Computed values

When CsAu3Sn4 (space group P-3m1) is calculated with DFT (r2SCAN), the atomic volume is 29 A^3/atom. When WSe2 (dopant: Ta, doping density: 10^20.52/cm³, growth: 1100 °C at anion share 0.8) is calculated with VASP (PBEsol with hybrid band edges), the log10 of the free hole concentration p in cm⁻³ is 20.52, the thermal ionisation energy of the acceptor is 0.158 eV and the supersaturation (μ − μ_sat) is -0.0948 eV. We ran DFT-PBE on NiBaLiGe (space group P2_1/m) and found that its mass per unit volume is 4.89 g/cm3, its energy relative to the most stable decomposition products is 15 meV atom⁻¹, its energy of cohesion is 3.37 eV atom⁻¹ and its DOS at EF is 0.63 per eV per atom. We ran DFT (r2SCAN) on chalcopyrite BeCN2 (space group I-42d) and found that its mass per unit volume is 3.34 g/cm3. We ran DFT (r2SCAN) on PrRu3B2 (space group P6/mmm) and found that its E_f is -0.4 eV atom⁻¹. When CuAlO2 (dopant: Mg, doping density: 10^17.5/cm³, growth: 890 °C at anion share 1 and Cu share 1) is calculated with HSE06 defect energies with PBEsol corrections (remark: an upper limit), the log₁₀ of the concentration of compensating charges in cm⁻³ is 12. When dissolved hydrogen in rhodium containing 10 parts per million platinum and held at 150 °C and +0.8 GPa is calculated with DFT-PBE (remark: positive pressure is hydrostatic tension), the energy barrier to migration is 0.474 eV and the binding energy to the trapping centre is 0.000372 eV. We ran r2SCAN+rVV10 on Cu2Pb3Si2S8 (space group C2) and found that its electron band mass is 0.60 m₀. When a crystal of Cu2O with nitrogen doping of 10^18.3 per cm³, thermally annealed at 775 °C following 950 °C growth at anion share 1 under hydrogen at 10^−2 bar is calculated with VASP (PBEsol) (remark: hydrogen from H2 or its compound with the anion, whichever gives it the lower chemical potential; in holes, at the solubility limit), the log10 of the doping limit per cubic centimeter is 20.69. We ran our DFT code (PBEsol) on Si: silicon with 2 Al and 1 P added, and 4 Si removed, in charge state −2, structure 1ee4a6 and found that its relative energy (starting structure = 0) is -0.43 eV. We ran our DFT code (PBE) on Ir on P-terminated Si(110) and found that its electron Schottky barrier is 1.16 eV, its log10 of the mid-gap state density is 14.47 per eV and cm² and its separation work is 2.64 J/m^2. When a neutral nitrogen-site vacancy in WC-type TaN (N-rich limit) is calculated with DFT (r2SCAN), the ΔEf is 5.3 eV. We ran DFT (r2SCAN) on AlZnIr2 (space group Fm-3m) and found that its mass per unit volume is 14.73 g/cm3, its energy relative to the most stable decomposition products is 7 meV atom⁻¹, its energy of cohesion is 5.50 eV atom⁻¹ and its DOS at EF is 0.22 per eV per atom. We ran RPBE on Ag8Ge(001) (space group Cmcm) (remark: relaxed again to a volume 10% larger than its try's) and found that its ΔE_O (RPBE) is 1.31 eV, its ΔE_OOH* (RPBE) is 3.74 eV and its ΔE(*O) − ΔE(*OOH) (GGA-RPBE) is -2.43 eV. When CaAu5 (space group F-43m) is calculated with r2SCAN+rVV10, the net magnetization is 0.0 Bohr magnetons per atom. We ran VASP (PBEsol with hybrid band edges) on CuScO2 (dopant: Mg, doping density: 10^19.85/cm³, growth: 1100 °C at anion share 0 and Cu share 0) and found that its log10 of the free hole concentration p in cm⁻³ is 18.68 and its supersaturation (μ − μ_sat) is -0.181 eV. We ran DFT (r2SCAN) on NbTlF6 (space group R-3) and found that its mass per unit volume is 5.27 g/cm3, its energy relative to the most stable decomposition products is -46 meV atom⁻¹ and its energy of cohesion is 4.82 eV atom⁻¹. When Cd2SF2 (space group P-3m1) is calculated with r2SCAN+rVV10, the atomic volume is 16 A^3/atom. We ran DFT (r2SCAN) on marcasite-type RuP2 (space group Pnnm) and found that its atomic volume is 15 A^3/atom. When it is measured, the volume is 14.42 Å³/atom (diffraction). When MoTe2 (dopant: Zr, doping density: 10^19.8/cm³, growth: 800 °C at anion share 0.35) is calculated with VASP (PBEsol), the log10 of the free hole concentration p in cm⁻³ is 19.65, the thermal ionisation energy of the acceptor is 0.103 eV, the log₁₀ solid solubility (cm⁻³) is 19.18 and the supersaturation (μ − μ_sat) is 0.186 eV. When cubic WNaO3 is calculated with DFT (r2SCAN), the calculated electronic band gap is 0.0 eV. We ran VASP (PBEsol with hybrid band edges) on SnO (dopant: Na, doping density: 10^19.7/cm³, growth: 475 °C at anion share 1) and found that its log10 of the free hole concentration p in cm⁻³ is 19.61, its log₁₀ of the concentration of compensating charges in cm⁻³ is 15.52 and its supersaturation (μ − μ_sat) is 0.290 eV. We ran VASP (PBEsol with hybrid band edges) on MoS2 (dopant: Ta, doping density: 10^15.7/cm³, growth: 675 °C at anion share 1) and found that its log10 of the free hole concentration p in cm⁻³ is 15.46, its log₁₀ solid solubility (cm⁻³) is 20.03 and its supersaturation (μ − μ_sat) is -1.26 eV. When GaFrF4 (space group P-62m) is calculated with DFT (r2SCAN), the atomic volume is 18 A^3/atom.